First-principles data

formula & space group & system & functional & remark & result & experiment \\
\hline
BeCdSi2As4 & I-4, No. 82 & - & HSE06 & without LO-TO splitting & highest optical phonon frequency at Γ 481 cm-1 & - \\
Ge2MnSe4 & R-3m, No. 166 & at a pressure of 1 GPa & LDA & - & calculated band gap 0.00 eV & - \\
wurtzite aluminium nitride & P6_3mc, No. 186 & - & r2SCAN & - & volume 10.4 Å3/atom & volume = 10.43 Å³/atom (diffraction) \\
BaLuO6I & P312, No. 149 & +3% biaxial strain in (0001), no Poisson relaxation & PBEsol & without LO-TO splitting & highest optical phonon frequency at Γ 639 cm-1 & - \\
Cs4TlI4Cl & I4, No. 79 & - & PBEsol & doubtful & average electron effective mass 1.35 m0 & - \\
cobalt aluminum germanide (Co3Al2Ge2) & Immm, No. 71 & ε_biax = +0.5% in the (100) plane & CHGNet 0.3.0 (machine-learned potential) & - & lowest zone-center optical phonon frequency (negative if imaginary) 56.56 cm-1 & - \\
scandium orthoarsenate & I4_1/a, No. 88 & - & G0W0+BSE & - & E_b (lowest direct exciton) 0.777 eV; index of refraction at 589 nm (excitons included) 1.989 & - \\
Ba2AlBiO6 & Fm-3m & - & MACE-MPA-0 (machine-learned potential) & - & bulk modulus B 122 GPa & - \\
sodium lithium yttrium phosphide (NaLi2YP2) & P-3m1, No. 164 & - & PBEsol+SOC & - & average electron effective mass 0.41 m0 & - \\
Y-Au-Li compound Y4Au3Li & P4/mmm, No. 123 & - & r2SCAN & - & near-Fermi-level density of states (DOS, window half-width ≈ 0.2 eV) 0.571 states/eV per atom & - \\
yttrium silicide (Y3Si2) & R-3m, No. 166 & - & HSEsol & - & calculated band gap 0.00 eV & - \\
LaPd2Al & Pmmn & - & N12 & - & enthalpy of formation -0.84 eV/atom & - \\
Janus SnSSe & - & - & r²SCAN+rVV10 & - & volume 24.7 Å3/atom & - \\
lead tin selenide (PbSn5Se6) & C2/m, No. 12 & - & HSE03 & - & volume 27.6 Å3/atom & - \\
NaGeP & P63mc & - & PBEsol & without LO-TO splitting & highest optical phonon frequency at Γ 370 cm-1 & - \\
lithium barium sulfide (Li2BaS2) & P-3m1, No. 164 & - & PBE0 & - & calculated E_g^dir 4.855 eV & - \\
CdSiF6 & R-3, No. 148 & - & r2SCAN & without LO-TO splitting & highest optical phonon frequency at Γ 710 cm-1 & - \\
Ga2B3P5 & Imm2, No. 44 & - & HSE06 & - & calculated band gap 0.86 eV & - \\
MgHg2ZnTe2S2 & Fmm2, No. 42 & - & BEEF-vdW & - & enthalpy of formation -0.44 eV/atom & - \\
Ta-V-Cr compound Ta3VCr8 & P-4m2, No. 115 & - & r2SCAN & without LO-TO splitting & highest optical phonon frequency at Γ 427 cm-1 & - \\
indium gold antimonide (InAu2Sb) & R-3m, No. 166 & - & LAK & doubtful: it includes the strain energy of another functional's geometry & enthalpy of formation -0.05 eV/atom & - \\
Cd6S3SeTe2 & P3m1, No. 156 & - & HSE06 & - & calculated band gap 0.73 eV & - \\
W-Mn-Ga compound WMn2Ga & Fm-3m, No. 225 & - & OFR2 & - & near-Fermi-level density of states (DOS, window half-width ≈ 0.2 eV) 0.690 states/eV per atom; avg. Fermi velocity v_F 2.206 10⁵ m/s; degree of spin polarisation around E_F -81.97 %; highest spin moment of any atom 0.621 μ_B & - \\
GaAlNSb & Pmc2_1, No. 26 & - & PET-OMAD-S (machine-learned potential) & without LO-TO splitting & highest optical phonon frequency at Γ 705 cm-1 & - \\